DFT results

| Formula | Space group | System | expt. | Method | Result |
|---|---|---|---|---|---|
| Ti9Sn4O26 | C2/m | gap: HSE06, wavelength: 589, thickness: 500 | - | r²SCAN with independent particles and HSE06's gap | spread of the absorption onset energy E_onset between polarisations 0.15 eV; abs. coeff. (589 nm) 0.00 per μm; photovoltaic efficiency limit for an absorber thickness of 500 nm 0.0 %; electronic contribution to the relative permittivity at the independent-particle level 4.63; ν_d 22.6 |
| CuO | P-1 | gap: own, wavelength: 589, thickness: 30 | CuO (C2/c): electronic permittivity 6.45 (polycrystal, ellipsometry) | r²SCAN+U with independent particles and r²SCAN+U's gap | spread of the absorption onset energy E_onset between polarisations 0.09 eV; abs. coeff. (589 nm) 17.49 per μm; photovoltaic efficiency limit for an absorber thickness of 30 nm 15.2 %; electronic contribution to the relative permittivity at the independent-particle level 7.49 |
| W2S7 | P3m1 | - | - | r²SCAN with independent particles and HSE06's gap | spread of the absorption onset energy E_onset between polarisations 0.36 eV; electronic contribution to the relative permittivity at the independent-particle level 9.21; photovoltaic efficiency limit for an absorber thickness of 500 nm 9.1 %; abs. coeff. (589 nm) 0.06 per μm |
| Na2FeRhO4 | P2/m | gap: HSE06, wavelength: 193, thickness: 500 | - | r²SCAN+U with independent particles and HSE06's gap | spread of the absorption onset energy E_onset between polarisations 1.04 eV; abs. coeff. (193 nm) 88.45 per μm; photovoltaic efficiency limit for an absorber thickness of 500 nm 12.6 %; electronic contribution to the relative permittivity at the independent-particle level 4.73 |
| Mg3Te2Se2 | P2_1/c | gap: HSE06, wavelength: 589, thickness: 500 | - | r²SCAN with independent particles and HSE06's gap | spread of the absorption onset energy E_onset between polarisations 0.45 eV; abs. coeff. (589 nm) 0.00 per μm; photovoltaic efficiency limit for an absorber thickness of 500 nm 8.3 %; electronic contribution to the relative permittivity at the independent-particle level 5.77 |
| β-GaSe | P63/mmc | - | electronic permittivity 5.76 (hexagonal, along c) | r²SCAN with independent particles and HSE06's gap | spread of the absorption onset energy E_onset between polarisations 1.36 eV; electronic contribution to the relative permittivity at the independent-particle level 7.31; photovoltaic efficiency limit for an absorber thickness of 500 nm 17.8 %; abs. coeff. (589 nm) 1.08 per μm |
| α-Fe2O3 | R-3c | - | electronic permittivity 7 (α, in the basal plane, 298 K, infrared-active phonon modes) | r²SCAN+U with independent particles and r²SCAN+U's gap | spread of the absorption onset energy E_onset between polarisations 0.01 eV; electronic contribution to the relative permittivity at the independent-particle level 6.39; abs. coeff. (589 nm) 0.00 per μm; photovoltaic efficiency limit for an absorber thickness of 30 nm 7.7 % |
| Mn3NbO8 | P1 | gap: HSE06, wavelength: 163, thickness: 500 | - | r²SCAN with independent particles and HSE06's gap | spread of the absorption onset energy E_onset between polarisations 0.04 eV; abs. coeff. (163 nm) 143.23 per μm; photovoltaic efficiency limit for an absorber thickness of 500 nm 8.1 %; electronic contribution to the relative permittivity at the independent-particle level 6.64 |
| GaO | Pbca | gap: G0W0, wavelength: 589, thickness: 500 | - | r²SCAN with independent particles and G0W0's gap | spread of the absorption onset energy E_onset between polarisations 1.37 eV; abs. coeff. (589 nm) 0.00 per μm; photovoltaic efficiency limit for an absorber thickness of 500 nm 0.2 %; electronic contribution to the relative permittivity at the independent-particle level 3.72; ν_d 26.1 |
| TiVO3 | R3c | - | - | r²SCAN+U with independent particles and r²SCAN+U's gap | spread of the absorption onset energy E_onset between polarisations 0.00 eV; electronic contribution to the relative permittivity at the independent-particle level 10.74; abs. coeff. (589 nm) 47.89 per μm; photovoltaic efficiency limit for an absorber thickness of 30 nm 14.0 % |
| Cd2AsI | Pmn2_1 | - | - | r²SCAN+rVV10 with independent particles and HSE06's gap | spread of the absorption onset energy E_onset between polarisations 1.15 eV; electronic contribution to the relative permittivity at the independent-particle level 8.08; photovoltaic efficiency limit for an absorber thickness of 500 nm 14.9 %; abs. coeff. (589 nm) 5.77 per μm |
| Ga2GeTe | I-42d | gap: HSE06, wavelength: 1550, thickness: 500 | - | r²SCAN with independent particles and HSE06's gap | spread of the absorption onset energy E_onset between polarisations 0.10 eV; abs. coeff. (1550 nm) 0.00 per μm; photovoltaic efficiency limit for an absorber thickness of 500 nm 29.1 %; electronic contribution to the relative permittivity at the independent-particle level 12.45 |
| layered LiNbO2 | - | gap: G0W0, wavelength: 1550, thickness: 500 | - | r²SCAN with independent particles and G0W0's gap | spread of the absorption onset energy E_onset between polarisations 0.51 eV; abs. coeff. (1550 nm) 0.00 per μm; photovoltaic efficiency limit for an absorber thickness of 500 nm 13.6 %; electronic contribution to the relative permittivity at the independent-particle level 7.72 |
| Li3Sc4Ni4Zn3Sb7 | Imm2 | gap: HSE06, wavelength: 193, thickness: 500 | - | r²SCAN with independent particles and HSE06's gap | spread of the absorption onset energy E_onset between polarisations 0.18 eV; abs. coeff. (193 nm) 156.70 per μm; photovoltaic efficiency limit for an absorber thickness of 500 nm 1.5 %; electronic contribution to the relative permittivity at the independent-particle level 16.97 |
| Ca2CuTaO6 | P2_1/c | - | - | r²SCAN+U with independent particles and r²SCAN+U's gap | spread of the absorption onset energy E_onset between polarisations 0.04 eV; electronic contribution to the relative permittivity at the independent-particle level 7.95; abs. coeff. (589 nm) 37.98 per μm |
| Cs2HgCdF6 | Fm-3m | gap: HSE06, wavelength: 589, thickness: 500 | - | r²SCAN with independent particles and HSE06's gap | spread of the absorption onset energy E_onset between polarisations 0.00 eV; abs. coeff. (589 nm) 0.00 per μm; photovoltaic efficiency limit for an absorber thickness of 500 nm 0.0 %; electronic contribution to the relative permittivity at the independent-particle level 2.61; ν_d 48.8 |
| HgZn5Si6As12 | I-4 | gap: own, wavelength: 800, thickness: 500 | - | r²SCAN with independent particles and r²SCANh's gap | spread of the absorption onset energy E_onset between polarisations 0.11 eV; abs. coeff. (800 nm) 0.00 per μm; photovoltaic efficiency limit for an absorber thickness of 500 nm 20.6 %; electronic contribution to the relative permittivity at the independent-particle level 10.64 |
| Na3Cu3SeS2 | Cmcm | - | - | r²SCAN+rVV10 with independent particles and HSE06's gap | spread of the absorption onset energy E_onset between polarisations 2.53 eV; electronic contribution to the relative permittivity at the independent-particle level 6.01; photovoltaic efficiency limit for an absorber thickness of 500 nm 31.5 %; abs. coeff. (589 nm) 5.47 per μm |
| MnSnO3 | Pnma | - | - | r²SCAN+U with independent particles and r²SCAN+U's gap | spread of the absorption onset energy E_onset between polarisations 0.55 eV; electronic contribution to the relative permittivity at the independent-particle level 4.35; abs. coeff. (589 nm) 0.33 per μm; photovoltaic efficiency limit for an absorber thickness of 50 nm 2.2 % |
| Ti2O3 | C2/c | - | Ti2O3 (R-3c): electronic permittivity 31.2 (in the basal plane, IR reflectance oscillator fit) | r²SCAN+U with independent particles and r²SCAN+U's gap | spread of the absorption onset energy E_onset between polarisations 0.14 eV; electronic contribution to the relative permittivity at the independent-particle level 6.86; abs. coeff. (589 nm) 17.11 per μm; photovoltaic efficiency limit for an absorber thickness of 30 nm 10.6 % |
| Lu2HgS4 | Fd-3m | gap: HSE06, wavelength: 589, thickness: 500 | - | r²SCAN with independent particles and HSE06's gap | spread of the absorption onset energy E_onset between polarisations 0.00 eV; abs. coeff. (589 nm) 2.90 per μm; photovoltaic efficiency limit for an absorber thickness of 500 nm 30.2 %; electronic contribution to the relative permittivity at the independent-particle level 6.47 |
| Sr2ZrTi(BO3)4 | P-1 | gap: HSE06, wavelength: 589, thickness: 500 | - | r²SCAN with independent particles and HSE06's gap | spread of the absorption onset energy E_onset between polarisations 0.03 eV; abs. coeff. (589 nm) 0.00 per μm; photovoltaic efficiency limit for an absorber thickness of 500 nm 0.0 %; electronic contribution to the relative permittivity at the independent-particle level 3.27; ν_d 36.9 |
| Dy2Se3 | Pnma | - | - | r²SCAN with independent particles and G0W0's gap | spread of the absorption onset energy E_onset between polarisations 0.01 eV; electronic contribution to the relative permittivity at the independent-particle level 7.62; photovoltaic efficiency limit for an absorber thickness of 500 nm 14.3 %; abs. coeff. (589 nm) 1.00 per μm |
| CaO2 | I4/mmm | gap: own, wavelength: 589, thickness: 500 | - | r²SCAN with independent particles and r²SCANh's gap | spread of the absorption onset energy E_onset between polarisations 0.14 eV; abs. coeff. (589 nm) 0.00 per μm; photovoltaic efficiency limit for an absorber thickness of 500 nm 0.0 %; electronic contribution to the relative permittivity at the independent-particle level 3.19; ν_d 45.3 |